Simulation summary

Calculations on Ag2NiO2 in R-3m with GGA-PBEsol (remark: doubtful: it includes the strain energy of another functional's geometry) yield a formation energy of -0.44 eV/atom.
Calculations on Ge4Sn in R3m (-1.2% biaxial strain in the (010) plane) with MACE-MPA-0 (machine-learned potential) yield an energy relative to the unstrained structure of 2.827 meV per atom and an average in-plane stress (tensile positive) of -1.485 GPa.
Calculations on CrGeMnP in Cm (-3% uniaxial strain along [100], other dimensions held) with GGA-PBEsol (remark: doubtful) yield a calculated E_g of 0.00 eV.
Calculations on MnAl2Te4 in Fmm2 with GGA-PBEsol yield a unit-cell parameter a of 8.311 Å, a cell parameter along the b axis of 8.331 Å, a lattice parameter c of 12.19 Å, a theoretical density of 4.875 g/cm3, a ⟨d_NN⟩ of 2.645 Å and a shortest Te–neighbor distance in the first coordination shell of 2.640 Å.
With GGA-PBEsol, we obtain for GeHfO4 in P-6m2 a CBM effective mass of 0.78 m0.
With GGA-PBE, we obtain for NiO6Sr2Te in I4/m (-1% uniaxial strain along [001]) (remark: not the ground state) a largest single-site spin moment (m_max) of 1.553 μB, an energy relative to the unstrained structure of 0.561 meV per atom and an applied uniaxial stress (σ > 0 for tension) of -1.379 GPa.
Calculations on BeCo2Ge in Fm-3m with GGA-PBEsol yield a volume per atom of 10.0 Å³/atom.
With r²SCAN, we obtain for AlTi in P-6m2 (+3% biaxial strain in the (0001) plane) an average DOS within approximately ±0.2 eV of the Fermi level of 1.233 states/eV per atom, an average electron speed at the Fermi level of 3.058 10⁵ m/s, an energy relative to the unstrained structure of 16.66 meV per atom and an average in-plane stress (tensile positive) of 5.399 GPa.
Calculations on a sheet of BiSbSe2Te with HSE06@PBE yield a calculated lowest direct band-gap energy E_dir of 1.686 eV.
Calculations on MoSi4Zr3 in Pm with GGA-PBE yield an average DOS within approximately ±0.2 eV of the Fermi level of 0.575 states/eV per atom.
With PW91, we obtain for CoMnNi3Pd3 in P-4m2 (-3% biaxial strain in the (001) plane) a total magnetic moment per atom of 1.08 μB per atom.
Calculations on Ta2NS in Amm2 (-2.4% uniaxial strain along [010]) with GGA-PBEsol yield an average DOS within approximately ±0.4 eV of the Fermi level of 0.420 states/eV per atom, an energy relative to the unstrained structure of 5.576 meV per atom and an applied uniaxial stress (σ > 0 for tension) of -5.155 GPa.
Calculations on Fe2Co2Pt in I4mm with GGA-PBE yield a total magnetic moment per atom of 1.83 μB per atom.
Calculations on BaMoO3 in C2/m (on the lattice of BaBiO3) with GGA-PBEsol yield a calculated E_g of 0.00 eV.
With GGA-PBE, we obtain for AlCo2Cu in P-6m2 (on the lattice of Co2AgAl) a ħω_p,c of 4.600 eV, a directionally averaged resistivity–mean free path product of 10.47 10⁻¹⁶ Ω m², a basal-plane resistivity scaling figure of merit (ρ_0λ) of 9.722 10⁻¹⁶ Ω m² and a ρλ along the c-axis of 12.39 10⁻¹⁶ Ω m².
With PBE+D3(BJ), we obtain for SeTe3W2 in P-3m1 (P-3m1 order with 5% unlike pairs) a total energy with respect to the P3m1 configuration with 20% unlike-atom pairs of 1.321 meV per atom.
With LDA, we obtain for Ag2GeO4Pb in P-3m1 (at 2 GPa) a volume per atom of 14.2 Å³/atom.
With r2SCAN+D4, we obtain for TeBr2 in P42/mnm (at 1 GPa) a calculated lowest direct band-gap energy E_dir of 1.030 eV.
As measured, MoN (phase not stated) has a formation enthalpy of -17 kcal/mol, or -0.369 eV/atom. With GGA-PBEsol, we obtain for MoN in P63/mmc (remark: doubtful: it includes the strain energy of another functional's geometry) a formation energy of -0.62 eV/atom.
Calculations on AgCuLi4Sb2 in R3m with LDA yield a calculated lowest direct band-gap energy E_dir of 0.353 eV.
In experiments on unstrained BN (hexagonal, P63/mmc), the highest zone-centre phonon is 1370 cm⁻¹ (Lorentz oscillator parameters from literature infrared data). Calculations on BN in Fmm2 (+1.2% uniaxial strain along [100]) with rev-vdW-DF2 (remark: without LO-TO splitting) yield a top zone-centre optical mode of 1326 cm-1.
With PET-OMat-S (machine-learned potential), we obtain for Co3O4Sr in Pm-3m a v_L (polycrystal) of 6.213 km/s, a polycrystalline shear wave velocity of 3.380 km/s and a Debye temperature Θ_D from the average sound velocity of 488.8 K.
Calculations on BiGeMgN in P3m1 with MACE-MPA-0 (machine-learned potential) yield an elastic stiffness coefficient c44 of 7.56 GPa and a polycrystalline Poisson's ratio ν (Hill average) of 0.350.
Calculations on SSeSn in P-3m1 (on the lattice of MoSSe) with rev-vdW-DF2 yield a density of states at the Fermi level of 0.525 states/eV per atom, an elastic stiffness coefficient c11 of 94.87 GPa, an elastic stiffness coefficient c12 of 38.76 GPa, an elastic stiffness coefficient c13 of 70.94 GPa, an elastic stiffness coefficient c33 of 82.44 GPa and an elastic stiffness coefficient c44 of -18.06 GPa.